Compound; Space group; Case; Functional; Remark; Result; measured
Ge9SnSi2; Cm; -; optB88-vdW; -; volume 24 Å³/atom; -
nickel(II) oxide (NiO); #166; -; vdW-DF; -; net magnetic moment 0.0 μB/atom; -
antifluorite potassium hexachlororhenate(IV); -; -; DFT (PBE); not the ground state; "shear modulus (Hill average) 6.23 GPa; Young's modulus (Hill average) 16.00 GPa; elastic constant C11 19.10 GPa; elastic constant C12 8.95 GPa; elastic constant C44 7.15 GPa; largest spin moment on one atom 2.341 μB"; ordered moment = 2.6 μB (for Re, neutron diffraction)
In3Pb; #65; lattice fixed to that of In3Ga; DFT (PBEsol); -; "mean distance to the nearest neighbour 3.077 Å; mean distance from the Pb site to its 12 nearest neighbours 3.273 Å"; -
dimolybdenum carbide (Mo2C); #60; -; r2SCAN+SOC; -; volume 12 Å³/atom; -
hcp yttrium; -; (0001) in-plane biaxial strain of -1.2%; DFT (PBE); without LO-TO splitting; highest zone-center phonon frequency 144 cm-1; -
Ta3VC4; #11; (001) in-plane biaxial strain of +1%; DFT (PBEsol); -; volume 11 Å³/atom; -
CdZn2PSb; #99; -; PET-OMat-S (machine-learned potential); -; volume 24 Å³/atom; -
IrNi2CuAl2; #115; lattice fixed to that of IrPt2CuAl2; DFT (PBEsol); doubtful; density of states within about 0.2 eV of the Fermi level 0.773 states/eV per atom; -
ordered BaZr0.5Hf0.5O3; #123; -; AM05; -; calculated smallest direct gap 3.354 eV; -
ordered SnS0.5Se0.5; -; isolated sheet, lattice fixed to that of Ge2SSe; DFT (PBE); doubtful: it relaxed to a cell whose proportions differ from the given one's by over 8%; ionization energy 4.2 eV; -
wurtzite Si0.5Ge0.5; -; uniaxially strained by -3.6% along [0001]; DFT (PBE); -; lowest optical phonon at the zone centre (negative if imaginary) 54.77 cm⁻¹; -
LaFeSi; #129; uniaxially strained by -1% along [110]; DFT (r2SCAN); -; "density of states within about 0.2 eV of the Fermi level 0.904 states/eV per atom; energy relative to the unstrained cell 1.221 meV/atom; uniaxial stress, positive in tension -1.897 GPa"; -
ScIn3Al2N6; P3m1; +3% uniaxial strain along [0001]; DFT (PBEsol); -; volume 14 Å³/atom; -
PdCo2Si6; #164; -; PET-OMat-S (machine-learned potential); -; "shear modulus (Hill average) 46.02 GPa; Young's modulus (Hill average) 124.4 GPa; elastic constant C11 206.7 GPa; elastic constant C12 108.8 GPa; elastic constant C13 113.6 GPa; elastic constant C33 179.4 GPa"; -
BiTiO3; #160; -; LAK; -; density of states within about 0.2 eV of the Fermi level 0.662 states/eV per atom; -
cadmium thiogallate (CdGa2S4); #227; uniaxially strained by -2.4% along [001]; DFT (r2SCAN); -; mean electron effective mass 0.46 m_e; unstrained CdGa2S4 (I-4): electron mass = 0.19 m_e (single crystal, in the basal plane, 10 K, analysis of measured exciton spectra)
CdSnSe2; #99; -; rev-vdW-DF2; -; "density of states within about 0.2 eV of the Fermi level 0.231 states/eV per atom; mean Fermi velocity 4.066 10⁵ m/s"; -
Hf2ZrTaN4; #65; -; PET-OMat-S (machine-learned potential); -; formation energy -1.6 eV/atom; -
calcium manganate (CaMnO3); #221; external pressure of 2.5 GPa; PET-OMat-S (machine-learned potential); -; "shear modulus (Hill average) 99.60 GPa; Young's modulus (Hill average) 245.0 GPa; Poisson's ratio (Hill average) 0.230; longitudinal speed of sound in a polycrystal 8.021 km/s; transverse speed of sound in a polycrystal 4.751 km/s; elastic Debye temperature 709.6 K"; CaMnO3 (Pnma) at ambient pressure: Debye temperature = 648 K (200 K, calorimetric, heat capacity fit)
ThSbSe; #129; lattice fixed to that of ThSbTe; DFT (r2SCAN); -; "mean distance to the nearest neighbour 3.176 Å; mean distance from the Se site to its 5 nearest neighbours 3.246 Å"; -
rock-salt LaP; Fm-3m; -; DFT (PBEsol); -; volume 27 Å³/atom; volume = 27.34 Å³/atom (diffraction)
BaBrI; F-43m; at 2 GPa; hybrid DFT (HSE06); -; calculated band gap 5.2 eV; BaBrI (Pnma) at ambient pressure: optical gap = 5.3 eV (78 K)
ZGP (ZnGeP2); #122; lattice fixed to that of CdGeP2; HSE06@PBE; -; calculated band gap 1.3 eV; unstrained ZnGeP2 (chalcopyrite, I-42d): band gap = 2.2 eV (298 K)